DFT results

When SrThBr6 in R-3 is calculated with GGA-PBEsol, the volume per atom is 37 Å³/atom.
Experimentally, YSi2 (P6/mmm) has a volume of 17.71 Å³/atom (diffraction). We ran GGA-PBEsol on yttrium silicide (YSi2) in #12 and found that its volume per atom is 21 Å³/atom.
When Ga2PN in P4/mmm is calculated with LDA, the volume per atom is 13 Å³/atom.
When tantalum aluminum carbide (Ta3AlC) in #63 is calculated with PET-OMAD-S (machine-learned potential), the volume per atom is 15 Å³/atom.